{"compound": "ordered AlP0.5Sb0.5", "space_group": "Pmn21", "method": "PBEsol+D3(BJ)", "mean atomic volume [A^3/atom]": 23.7}
{"compound": "Cu2 Pd2 Pt1", "space_group": "Pm", "method": "PET-OMat-S (machine-learned potential)", "mean atomic volume [A^3/atom]": 14.1}
{"compound": "As2 Ba1 Cd1 Sr1", "space_group": "Cmc21", "method": "PET-OMat-S (machine-learned potential)", "mean atomic volume [A^3/atom]": 31.3}
{"compound": "ordered Sc0.75In0.25N", "space_group": "Pmmn", "method": "r²SCAN", "mean atomic volume [A^3/atom]": 11.7}
{"compound": "Sc3 Te4", "space_group": "C2/m", "method": "r²SCAN", "mean atomic volume [A^3/atom]": 29.0}
{"compound": "As1 La2 N2 Ni4 P1", "space_group": "Amm2", "method": "PBEsol", "mean atomic volume [A^3/atom]": 13.8}
{"compound": "tungsten trioxide", "space_group": "P4/nmm", "experiment": "volume 13.83 Å³/atom (diffraction)", "method": "WC", "mean atomic volume [A^3/atom]": 13.9}
{"compound": "NbTeI3", "space_group": "P2/c", "method": "rev-vdW-DF2", "mean atomic volume [A^3/atom]": 35.1}
{"compound": "Cr1 O4 Pd1", "space_group": "I41md", "method": "MACE-MPA-0 (machine-learned potential)", "mean atomic volume [A^3/atom]": 10.6}
{"compound": "ordered Zr2Se0.5S0.5", "space_group": "C2/m", "method": "PET-OMAD-S (machine-learned potential)", "mean atomic volume [A^3/atom]": 20.4}
{"compound": "LaY2Mn4Sn4", "space_group": "Immm", "method": "PBEsol", "mean atomic volume [A^3/atom]": 21.4}
{"compound": "Ca2 O8 V3", "space_group": "C2/m", "method": "r²SCAN", "mean atomic volume [A^3/atom]": 12.0}
{"compound": "SrScAgSSe2", "space_group": "Cmcm", "method": "PBEsol", "mean atomic volume [A^3/atom]": 22.1}
{"compound": "In2 Ti1", "space_group": "Cmmm", "method": "r²SCAN", "mean atomic volume [A^3/atom]": 20.2}
{"compound": "Co5 In2 Ni1", "space_group": "Cm", "method": "r²SCAN", "mean atomic volume [A^3/atom]": 13.6}
{"compound": "As5 Ga8 N3", "space_group": "I4/mmm", "method": "r²SCAN", "mean atomic volume [A^3/atom]": 15.7}